Simulation summary

crystal; symmetry; system; measured; method; result
Al₂PSb; R3m; 2 GPa; -; PBEsol; computed direct band gap 0.506 eV
SrAsH; R3m; on the lattice of SrPH; -; B3PW91; computed direct band gap 2.767 eV
Ga₃BP₄; R3m; 5 GPa; -; WC; computed direct band gap 0.871 eV
LiBeSb; F4̄3m; -; -; HSE06; computed direct band gap 2.553 eV
Al₃AsSb₂; I4̄m2; ε_biax = -1.2% in the (001) plane; -; PBEsol; computed direct band gap 0.887 eV
CsNaZnS₂; C2/c; -; -; DSH; computed direct band gap 4.599 eV
ZnBr₃; C2; -; -; LDA; computed direct band gap 2.340 eV
Sr₂LuAgF₈; I4/mmm; -; -; PBEsol; computed direct band gap 3.166 eV
RbHS; P21/m; -1.5% biaxial strain in the (010) plane; -; HSE06; computed direct band gap 4.286 eV
In₂GaAl₂P₅; I4̄m2; -; -; r2SCAN; computed direct band gap 1.836 eV
ZnGa₄P₄S; R3m; ε_biax = +1.5% in the (112̄0) plane; -; HSE12; computed direct band gap 2.606 eV
bismuth trifluoride; Cmcm; -; -; PBEsol+D3(BJ); computed direct band gap 4.818 eV
MgPbHg₂S₄; Cm; in the unit cell of MgCdHg₂S₄; -; LDA; computed direct band gap 1.209 eV
NbRhGe; F4̄3m; -; -; RS-DDH; computed direct band gap 1.272 eV
α-germanium selenide; -; +1% axial strain in the [010] direction; unstrained GeSe (Pnma): smallest direct gap = 1.15 eV (single crystal, room-temperature absorption); TASK; computed direct band gap 1.493 eV
MgHg₃SSe₂Te; Cm; under biaxial strain of +2.4% in the (100) plane, other dimensions fixed; -; HSE06; "computed direct band gap 0.639 eV; strain energy Es 11.22 meV atom⁻¹; avg. in-plane stress (+ = tension) 2.470 GPa"
InAlWO₆; P3̄1c; ε_biax = +3% in the (0001) plane; -; r2SCAN+D3(BJ)-ATM; computed direct band gap 3.052 eV
YSc₅WO₁₂; P1; ε_biax = -1% in the (001) plane; -; r2SCAN+SOC; computed direct band gap 3.612 eV
LuIn₂GaO₆; P6̄m2; -; -; r2SCAN+rVV10; computed direct band gap 2.054 eV
In₂GaAlP₄; I4̄; -; -; HSE06; computed direct band gap 2.309 eV
MgLuNO; Pmc21; on the lattice of MgLaNO; -; HSE06; computed direct band gap 2.687 eV
GaAl₃SbAs₃; R3m; -; -; HLE17; computed direct band gap 0.917 eV
WMo₂STe₃Se₂; Cm; under biaxial strain of +3% in the (001) plane, other dimensions fixed; -; HSE06; computed direct band gap 1.391 eV
wolframite InTaO4; P2/c; +2.25% shear strain between [100] and [010]; -; HSE06; computed direct band gap 5.476 eV